Calculated properties

- β-AgAlO2, (010) surface, 6.9-Å-thick slab: DFT (PBEsol) valence band maximum below the vacuum level 5.93 eV
- In5P4Sb in I-4m2, (100) surface, 8.5 Å film: optB88-vdW valence band maximum below the vacuum level 4.82 eV
- SrS, (001) film, ~12 Å thick, outermost Sr replaced by Mg: revPBE valence band maximum below the vacuum level 5.92 eV
- Pb2SnS3 in P2_1/m, (010) surface, 6.3-Å-thick slab: TPSS valence band maximum below the vacuum level 4.35 eV
- HgSnN2 in P3m1, (11-20) surface, 5.3-Å-thick slab: DFT-LDA valence band maximum below the vacuum level 5.63 eV
- Ta2O5 in Cmmm, (010) surface, 19.7-Å-thick slab: optB88-vdW valence band maximum below the vacuum level 5.69 eV
- Cs2O in R-3m, (11-20) surface, 8.5 Å film: AM05 valence band maximum below the vacuum level 1.37 eV
- YCoO3 in R-3c, (11-20) surface, 10.6 Å film: DFT (PBE) valence band maximum below the vacuum level 4.89 eV
- ScNbCo2Sb2 in R3m, (11-20) surface, 4.2-Å-thick slab: DFT-LDA valence band maximum below the vacuum level 4.26 eV
- ScTaO4 in I-4m2, (100) surface, 5.9-Å-thick slab: DFT-LDA valence band maximum below the vacuum level 6.63 eV
- Ge3Si in P3m1, (11-20) surface, 12.0 Å film, hydrogen-capped: revPBE valence band maximum below the vacuum level 4.36 eV
- InTe in C2/m, (110) surface, 8.3-Å-thick slab: WC valence band maximum below the vacuum level 5.01 eV
- α-GeS, sheet, 1 layer thick: revPBE valence band maximum below the vacuum level 4.91 eV [measured: GeS (orthorhombic (GeS-type, Pnma)): ionisation energy 5.7 eV (photoemission)]
- SnO2, (001) film, ≈8-Å-thick layer: HSE06+D3(BJ) valence band maximum below the vacuum level 8.42 eV
- Hg3O2Cl2 in P2_1/c, (001) surface, 9.6-Å-thick slab: HSE06@PBE (remark: doubtful: the cells may differ in a second way, such as a distortion that only some of them made, so their differences needn't come from the stated change) valence band maximum below the vacuum level 8.24 eV
- monoclinic Ga2O3, (100) surface, 6.1-Å-thick slab: WC valence band maximum below the vacuum level 7.27 eV
- Cu3In2AlO6 in C2/m, (100) surface, 15.2-Å-thick slab: DFT (PBE) valence band maximum below the vacuum level 4.96 eV
- InGaSe2 in R3m, sheet, N = 3 layers: PBE+D3(BJ) (remark: doubtful) valence band maximum below the vacuum level 5.13 eV
- InGaS3 in R32, (10-10) surface, 3.7-Å-thick slab: PBE+D4 valence band maximum below the vacuum level 6.13 eV
- R8 Ge, (11-20) surface, 12.3 Å layer with hydrogen surface passivation: DFT (PBEsol) valence band maximum below the vacuum level 4.26 eV
- alpha-GaN, (10-10) surface, 5.6-Å-thick slab: r2SCAN+rVV10 valence band maximum below the vacuum level 5.96 eV [measured: GaN (P63mc): ionisation energy 7.5 eV (p-type; sum of electron affinity and band gap)]
- α-PbO2-type GeO2, (010) surface, 13.5-Å-thick slab: DFT (PBEsol) valence band maximum below the vacuum level 7.76 eV
- In3GaSe4 in Pm, sheet, 1 layer thick: PBE+D3(BJ) (remark: doubtful) valence band maximum below the vacuum level 6.00 eV
- Ba3GaN3 in P63/m, (0001) surface, 11.4 Å film: LAK valence band maximum below the vacuum level 2.94 eV
- AgAlCl4 in C2/m, sheet, 1 layer: rev-vdW-DF2 valence band maximum below the vacuum level 6.56 eV
- BN in F-43m, (110) surface, 6.4-Å-thick slab: RPBE valence band maximum below the vacuum level 6.40 eV
- CdGeI4 in Pm, sheet, 1 layer: DFT-LDA valence band maximum below the vacuum level 5.79 eV
- zincite (ZnO), (10-10) surface, 5.7-Å-thick slab: DFT (r2SCAN) valence band maximum below the vacuum level 5.95 eV [measured: ionisation energy 7.82 eV ((10-10) face)]
- Pb2TeS in R-3m, (11-20) surface, 10.9-Å-thick slab: DFT-LDA valence band maximum below the vacuum level 4.70 eV
- 3C-SiC in F-43m, (110) surface, 9.2 Å layer with hydrogen surface passivation: DFT (PBEsol) valence band maximum below the vacuum level 5.07 eV
- Si2GeP3, sheet: revTPSS (remark: doubtful: the result may have an error that comes from the set-up or the analysis) valence band maximum below the vacuum level 5.75 eV
- zinc-blende ZnS in F-43m, (110) surface, 15.2-Å-thick slab: DFT (PBEsol) valence band maximum below the vacuum level 6.04 eV [measured: ionisation energy 7.5 eV ((110) face, photoemission)]